{"compound": "beta-CdP2", "space_group": "P43212", "system": "(001) surface", "method": "r2SCAN", "ionization energy [eV]": 4.83}
{"compound": "C6N4", "space_group": "P21/c", "system": "(10-2) surface", "method": "r²SCAN+D4", "ionization energy [eV]": 8.34}
{"compound": "BaAg2SiS4", "space_group": "I222", "system": "(010) surface", "method": "r2SCAN", "ionization energy [eV]": 5.28}
{"compound": "NaSr3SbO6", "space_group": "R-3c", "system": "(11-20) surface", "method": "r2SCAN", "ionization energy [eV]": 3.93}
{"compound": "Ag1 F3 Li1(021) surface", "space_group": "Cmmm", "method": "r2SCAN", "ionization energy [eV]": 6.73}
{"compound": "F6 Pd1 Zr1(01-12) surface", "space_group": "Fm-3m", "method": "r2SCAN", "ionization energy [eV]": 8.24}
{"compound": "C1 F2 N2 Sr2(01-11) surface", "space_group": "P-3m1", "method": "r2SCAN", "ionization energy [eV]": 4.77}
{"compound": "Ag1 Al1 Hg2 S4(001) surface", "space_group": "I-42m", "method": "r2SCAN", "ionization energy [eV]": 5.75}
{"compound": "LuBi3O6", "space_group": "R-3", "system": "(11-20) surface", "method": "r2SCAN", "ionization energy [eV]": 4.73}
{"compound": "Cd1 Hg2 S2 Te1(100) surface", "space_group": "Cmc21", "method": "r²SCAN+rVV10", "ionization energy [eV]": 5.28}
{"compound": "orthorhombic SiSe2(110) surface", "method": "r²SCAN+rVV10", "ionization energy [eV]": 5.90}
{"compound": "Cd1 Ga1 S1 Sb1(010) surface", "space_group": "Pmn21", "method": "r²SCAN+rVV10", "ionization energy [eV]": 4.64}
{"compound": "cryolite-type Na3CrF6(10-1) surface", "method": "r²SCAN+U", "ionization energy [eV]": 5.45}
{"compound": "Ca1 Nb1 O4(110) surface", "space_group": "P-1", "method": "r2SCAN", "ionization energy [eV]": 6.17}
{"compound": "Sb1 Se3 Si1(0001) surface", "space_group": "R-3", "method": "r²SCAN+rVV10", "ionization energy [eV]": 5.40}
{"compound": "orthorhombic Sb2Se3", "space_group": "Pnma", "system": "(100) surface", "observed": "ionisation energy = 5.13 eV (orthorhombic, Pbnm setting, (100) face, XPS valence band edge and secondary electron cut-off)", "method": "r²SCAN+rVV10", "ionization energy [eV]": 5.33}
{"compound": "As1 O4 P1(100) surface", "space_group": "Pnma", "method": "r²SCAN+rVV10", "ionization energy [eV]": 9.13}
{"compound": "Ba1 O4 Si1 Sr1(10-1) surface", "space_group": "P21/m", "method": "r2SCAN", "ionization energy [eV]": 4.13}
{"compound": "Al1 Cs1 O2(111) surface", "space_group": "Fd-3m", "method": "r2SCAN", "ionization energy [eV]": 2.96}
{"compound": "rock-salt CaS(100) surface", "method": "r²SCAN+rVV10", "ionization energy [eV]": 5.08}
{"compound": "H4 O4 P2 Sr1(100) surface", "space_group": "C2/c", "method": "r²SCAN+rVV10", "ionization energy [eV]": 6.35}
{"compound": "N6 W1 Zr3(110) surface", "space_group": "Cmc21", "method": "r2SCAN", "ionization energy [eV]": 5.43}
{"compound": "O4 Se1 Sr1(001) surface", "space_group": "I41/a", "method": "r2SCAN", "ionization energy [eV]": 7.51}
{"compound": "Ca2PF", "space_group": "Pmmn", "system": "(112) surface", "method": "r2SCAN", "ionization energy [eV]": 3.54}